Simulation summary

* gallium monosulfide (R-3m, #166), 2D form, N = 2 layers: PBE+D4 ionisation energy 5.9 eV [experimental value: GaS (P63/mmc): ionisation energy 6.5 eV (ultraviolet photoemission in ultrahigh vacuum)]
* gallium monoselenide, substitutional I impurity at the Se site in a sheet, substitution level 1/18: PET-OMat-S (machine-learned potential) ΔE_sub 0.8 eV
* willemite-II trisilicon tetranitride, neutral interstitial Li, supercell size: 28 atoms: RPBE (remark: doubtful) total magnetic moment per cell 0.111 Bohr magnetons, largest on-site spin moment 0.015 Bohr magnetons
* LaPd2Ge2 (I4/mmm), neutral Pd vacancy, 25-atom cell, from the pure elements: DFT (r2SCAN) E_form 1.5 eV
* stishovite (silicon(IV) oxide), (1 1 0) surface plane, film 14.8 angstroms in thickness: HSE06@PBE ionisation energy 9.3 eV [experimental value: SiO2 (amorphous): ionisation energy 9.4 eV]
* InGaPAs(11-20) slab (P3m1, #156), film 4.1 angstroms in thickness: PET-OMat-S (machine-learned potential) surface formation energy 0.4 J m⁻²
* Pd₃Ag₂CuSn₂ (Pmm2, #25): optB88-vdW (remark: doubtful: it includes the strain energy of another functional's geometry) E_form -0.2 eV/atom
* ZrOTe (P2₁3, #198): DFT (r2SCAN) longitudinal wave speed cL in a polycrystal 5.023 km/s, S-wave velocity of the polycrystalline material 2.501 km/s, elastic Debye temperature θD 314.7 K